ZnIrLa$_2$C [P4/mmm, tetragonal] / r2SCAN meta-GGA / volume per atom 22.3 A^3/atom
Rb3K3Te2S4 [P-62m] / r²SCAN+rVV10 / volume per atom 35.9 A^3/atom
Fe$_2$La$_3$P$_2$N$_3$ [I4/mmm, tetragonal] / r2SCAN meta-GGA / volume per atom 15.4 A^3/atom
wolframite-type iron vanadate / r²SCAN+U / volume per atom 9.9 A^3/atom; vs experimental value: FeVO4 (Cmcm): volume 11.86 Å³/atom (diffraction)
TbHoO$_4$H$_2$ [Pm, monoclinic] / r2SCAN meta-GGA / volume per atom 11.0 A^3/atom
Ca5Au4Bi [P4/mmm] / r2SCAN meta-GGA / volume per atom 24.8 A^3/atom
Rb2ZrMo3O12 [C2/c] / r2SCAN meta-GGA / volume per atom 18.4 A^3/atom
GaCo$_2$Y$_2$ [C2/c, monoclinic] / r2SCAN meta-GGA / volume per atom 18.5 A^3/atom
Co$_2$YCP [Cmcm, orthorhombic] / r2SCAN meta-GGA / volume per atom 12.5 A^3/atom
CrAu14Al [Amm2] / r2SCAN meta-GGA / volume per atom 17.4 A^3/atom
Cr$_4$MoTi [F$\bar{4}$3m, cubic] / r2SCAN meta-GGA / volume per atom 13.1 A^3/atom
ScRhCuSi2 [I-4m2] / r2SCAN meta-GGA / volume per atom 14.9 A^3/atom
In$_5$IrSr [P4/mmm, tetragonal] / r2SCAN meta-GGA / volume per atom 24.4 A^3/atom
SnNa$_2$HBr$_5$ [Cmc2$_1$, orthorhombic] / r²SCAN+rVV10 / volume per atom 26.9 A^3/atom
PdBaSb$_3$ [Cmcm, orthorhombic] / r²SCAN+rVV10 / volume per atom 28.0 A^3/atom
Zn$_4$AgSr$_5$ [P4/mmm, tetragonal] / r2SCAN meta-GGA / volume per atom 29.4 A^3/atom
AgNiLa [Cmcm, orthorhombic] / r2SCAN meta-GGA / volume per atom 21.2 A^3/atom
C$_{14}$H$_{20}$N$_2$O$_2$ [P2$_1$/c, monoclinic] / r²SCAN+rVV10 / volume per atom 7.9 A^3/atom
AuPd$_7$ [Fm$\bar{3}$m, cubic] / r2SCAN meta-GGA / volume per atom 15.3 A^3/atom
Np$_2$LiRbTe$_4$ [Cmcm, orthorhombic] / r²SCAN+rVV10 / volume per atom 34.6 A^3/atom
PbAg$_7$F$_{12}$ [Cm, monoclinic] / r2SCAN meta-GGA / volume per atom 15.3 A^3/atom
PdNi$_2$Se$_4$ [Fd$\bar{3}$m, cubic] / r2SCAN meta-GGA / volume per atom 18.7 A^3/atom
PbThTe3 [P21/m] / r²SCAN+rVV10 / volume per atom 34.5 A^3/atom
RuRbCs$_2$F$_6$ [Fm$\bar{3}$m, cubic] / r2SCAN meta-GGA / volume per atom 20.1 A^3/atom